DFT results

chalcopyrite AgGaS2
functional: MS2
compressional wave velocity vp: 4.40 km s⁻¹
transverse sound velocity: 1.92 km s⁻¹
Debye temperature TD: 229 K
lab value: Debye temperature = 255 K (T -> 0 K)

V2C (Pbcn, #60)
functional: vdW-DF3-opt2
compressional wave velocity vp: 8.43 km s⁻¹
transverse sound velocity: 4.56 km s⁻¹
Debye temperature TD: 686 K
lab value: V2C (phase not stated): Debye temperature = 490 K (calorimetric, low-temperature specific heat)

zincite (ZnO)
functional: revTPSS
compressional wave velocity vp: 5.75 km s⁻¹
transverse sound velocity: 2.46 km s⁻¹
Debye temperature TD: 360 K
lab value: longitudinal speed of sound = 6400 m/s (hexagonal, point group 6mm, single crystal, extensional mode), transverse speed of sound = 2.86 km/s (298 K), Debye temperature = 410 K (zincite, from elastic constants)

orthorhombic GdMnO3
functional: vdW-DF2
compressional wave velocity vp: 5.47 km s⁻¹
transverse sound velocity: 2.99 km s⁻¹
Debye temperature TD: 423 K
lab value: Debye temperature = 474 K (calorimetric, approximate, from low-temperature specific heat)

ZnWO4 (P2/c)
functional: PBE+D3
compressional wave velocity vp: 5.23 km s⁻¹
transverse sound velocity: 2.54 km s⁻¹
Debye temperature TD: 376 K

LaIn3 (Pm-3m, #221)
functional: LAK
compressional wave velocity vp: 3.50 km s⁻¹
transverse sound velocity: 1.97 km s⁻¹
Debye temperature TD: 212 K
lab value: Debye temperature = 168.5 K (calorimetric, from lattice specific heat above 20 K)

GdAgGe (P-62m, #189)
functional: AM05
compressional wave velocity vp: 4.17 km s⁻¹
transverse sound velocity: 2.39 km s⁻¹
Debye temperature TD: 289 K

Yb2Ni12P7 (P-6, #174)
functional: r²SCAN+D3
compressional wave velocity vp: 5.82 km s⁻¹
transverse sound velocity: 2.96 km s⁻¹
Debye temperature TD: 432 K

ThCr2Si2-type BaPd2As2 (I4/mmm)
functional: rev-vdW-DF2
compressional wave velocity vp: 3.92 km s⁻¹
transverse sound velocity: 2.10 km s⁻¹
Debye temperature TD: 250 K
lab value: BaPd2As2 (ThCr2Si2-type tetragonal, I4/mmm): Debye temperature = 137 K (single crystal, calorimetric, specific heat)

MgO (Fm-3m, #225)
functional: AM05
compressional wave velocity vp: 9.46 km s⁻¹
transverse sound velocity: 5.89 km s⁻¹
Debye temperature TD: 912 K
lab value: longitudinal speed of sound = 9.71 km/s (298 K), transverse speed of sound = 6.04 km/s (isotropic average), Debye temperature = 941 K

B2 CsI
functional: revPBE+D3
compressional wave velocity vp: 2.09 km s⁻¹
transverse sound velocity: 1.24 km s⁻¹
Debye temperature TD: 111 K
lab value: longitudinal speed of sound = 2.225 km/s (CsCl type, 286 K, Hill average of single-crystal elastic constants, ultrasonic pulse), transverse speed of sound = 1.276 km/s (CsCl type, 286 K, Hill average of single-crystal elastic constants, ultrasonic pulse), Debye temperature = 102 K (from measurements near half the Debye temperature)

La2O2(SO4) (C2/c, #15)
functional: BLYP
compressional wave velocity vp: 5.19 km s⁻¹
transverse sound velocity: 2.58 km s⁻¹
Debye temperature TD: 351 K
lab value: Debye temperature = 360 K (powder, calorimetric, common value for Y, La and Eu compounds, +/-50 K, heat-pulse calorimetry)

GdRh2Si2 (I4/mmm, #139)
functional: optB88-vdW
compressional wave velocity vp: 5.63 km s⁻¹
transverse sound velocity: 3.22 km s⁻¹
Debye temperature TD: 415 K

B1 LiCl
functional: rev-vdW-DF2
compressional wave velocity vp: 5.57 km s⁻¹
transverse sound velocity: 3.33 km s⁻¹
Debye temperature TD: 430 K
lab value: longitudinal speed of sound = 5.17 km/s (rock salt, 300 K, Hill average of single-crystal constants, ultrasonic pulse), transverse speed of sound = 3.108 km/s (rock salt, 300 K, Hill average of single-crystal constants, ultrasonic pulse), Debye temperature = 429 K (NaCl structure, 0 K, from elastic constants, low-temperature limit)

zinc-blende InP (F-43m, #216)
functional: SCAN
compressional wave velocity vp: 4.95 km s⁻¹
transverse sound velocity: 2.73 km s⁻¹
Debye temperature TD: 304 K
lab value: longitudinal speed of sound = 4.99 km/s, transverse speed of sound = 3.1 km/s, Debye temperature = 420 K (zincblende, 273 K, calorimetric)

BaMn2Sb2 (I4/mmm, #139)
functional: MS2
compressional wave velocity vp: 3.33 km s⁻¹
transverse sound velocity: 1.86 km s⁻¹
Debye temperature TD: 203 K
lab value: Debye temperature = 202 K (tetragonal ThCr2Si2-type, calorimetric, heat capacity)

alpha-Hf
functional: r²SCAN+D3
compressional wave velocity vp: 3.82 km s⁻¹
transverse sound velocity: 2.17 km s⁻¹
Debye temperature TD: 256 K
lab value: longitudinal speed of sound = 3840 m/s (polycrystal), transverse speed of sound = 2000 m/s, or 2 km/s (hcp), Debye temperature = 252 K (hex)

ZnTe (F-43m)
functional: revTPSS
compressional wave velocity vp: 3.71 km s⁻¹
transverse sound velocity: 2.03 km s⁻¹
Debye temperature TD: 218 K
lab value: longitudinal speed of sound = 3.8 km/s (298 K), Debye temperature = 220 K

TlGaTe2 (I4/mcm, #140)
functional: vdW-DF3-opt2
compressional wave velocity vp: 2.60 km s⁻¹
transverse sound velocity: 1.49 km s⁻¹
Debye temperature TD: 156 K
lab value: Debye temperature = 155 K (TlSe type)

AuIn2 (Fm-3m)
functional: BLYP
compressional wave velocity vp: 2.38 km s⁻¹
transverse sound velocity: 1.17 km s⁻¹
Debye temperature TD: 129 K
lab value: Debye temperature = 187 K

LaTe3 (Cmcm, #63)
functional: r²SCAN+D4
compressional wave velocity vp: 3.22 km s⁻¹
transverse sound velocity: 1.82 km s⁻¹
Debye temperature TD: 179 K
lab value: Debye temperature = 180.4 K (single crystal, calorimetric, relaxation calorimetry)

CrB-type NbB (Cmcm, #63)
functional: vdW-DF-cx
compressional wave velocity vp: 8.51 km s⁻¹
transverse sound velocity: 5.22 km s⁻¹
Debye temperature TD: 763 K
lab value: Debye temperature = 566 K (0 K)

rock-salt AgCl (Fm-3m, #225)
functional: rVV10
compressional wave velocity vp: 3.39 km s⁻¹
transverse sound velocity: 1.26 km s⁻¹
Debye temperature TD: 148 K
lab value: longitudinal speed of sound = 3.132 km/s (rock salt, 293 K, Hill average of single-crystal constants, ultrasonic pulse), transverse speed of sound = 1.206 km/s (rock salt, 300 K, Hill average of single-crystal constants, ultrasonic pulse), Debye temperature = 180 K

half-Heusler ZrCoSb
functional: r²SCAN
compressional wave velocity vp: 5.67 km s⁻¹
lab value: longitudinal speed of sound = 5.623 km/s